Simulation summary

GaAlBi2 (P3m1) by DFT-PBEsol => lattice parameter a 4.470 Å, c 7.358 Å, volumetric mass density 6.713 g/cm^3, average nearest-neighbor distance 2.741 Å, mean bond length at the Bi site for 4-fold coordination 2.745 Å
ordered InTe0.5Se0.5, 2D sheet by PBE+D3(BJ) => lattice parameter a 4.157 Å, average nearest-neighbor distance 2.747 Å, distance between the outermost atomic planes 5.485 Å
SnSTe, 2D sheet, two layers, parallel, Te over S by r2SCAN+D3(BJ) => lattice parameter a 3.870 Å, average nearest-neighbor distance 2.726 Å, distance between the outermost atomic planes 10.34 Å, center-to-center interlayer distance 7.091 Å
tantalum disulfide (TaS2), 2D sheet by r2SCAN+D3(BJ) => lattice parameter a 3.374 Å, average nearest-neighbor distance 2.468 Å, distance between the outermost atomic planes 3.031 Å
Ag3Au3Sn2 (#187) by DFT-r2SCAN => lattice parameter a 6.100 Å, c 4.718 Å, volumetric mass density 12.58 g/cm^3, average nearest-neighbor distance 2.934 Å, mean bond length at the Sn site for 12-fold coordination 3.008 Å
Nb2TiVSi4 (#25) by DFT-PBEsol => lattice parameter a 3.270 Å, b 7.792 Å, c 4.603 Å, volumetric mass density 5.619 g/cm^3, average nearest-neighbor distance 2.557 Å, mean bond length at the Nb site for 10-fold coordination 2.733 Å
platinum dioxide (PtO2), 2D sheet, two layers, parallel, O over a deeper O by PBE+D3(BJ) => lattice parameter a 3.142 Å, average nearest-neighbor distance 2.046 Å, distance between the outermost atomic planes 6.121 Å, center-to-center interlayer distance 4.225 Å
BiSbTe3, 2D sheet, two layers, turned 180°, Te over Sb by PBE+D3(BJ) => lattice parameter a 4.295 Å, average nearest-neighbor distance 3.054 Å, distance between the outermost atomic planes 17.76 Å, center-to-center interlayer distance 10.26 Å
rock-salt ZrN (Fm-3m) by DFT-PBEsol => lattice parameter a 4.544 Å, volumetric mass density 7.450 g/cm^3, average nearest-neighbor distance 2.272 Å, mean bond length at the Zr site for 6-fold coordination 2.272 Å; vs lab value: a = 4.567 Å (NaCl type), density 7.09 g/cm³ (cubic, 298 K)
CaMg2Sb2 (#164) by DFT-r2SCAN => lattice parameter a 4.663 Å, c 7.576 Å, volumetric mass density 3.867 g/cm^3, average nearest-neighbor distance 2.934 Å, mean bond length at the Sb site for 7-fold coordination 3.041 Å; vs lab value: a = 4.66, c = 7.58 Å (CaAl2Si2 type, trigonal, literature diffraction), density 3.95 g/cm³ (Al2CaSi2 type, direct density measurement)
Ti2AgCu (#99) by DFT-PBE => lattice parameter a 3.195 Å, c 6.202 Å, volumetric mass density 7.005 g/cm^3, average nearest-neighbor distance 2.703 Å, mean bond length at the Cu site for 14-fold coordination 2.890 Å
ordered Cd0.75Zn0.25S0.5Se0.5 (#6) by DFT-PBE => lattice parameter a 6.905 Å, b 4.183 Å, c 7.281 Å, volumetric mass density 4.932 g/cm^3, average nearest-neighbor distance 2.514 Å, lattice parameter β (conventional cell) 90.05 deg